Calculated properties

According to DFT-r2SCAN, BaSmFe$_2$O$_5$ (P4/mmm, No. 123) has a volume of 13.1 Å³ per atom.
According to BEEF-vdW, VSn$_2$ (P6$_2$22, No. 180) has a volume of 20.2 Å³ per atom. When VSn2 (Fddd) is measured, the volume is 20.24 Å³/atom (diffraction).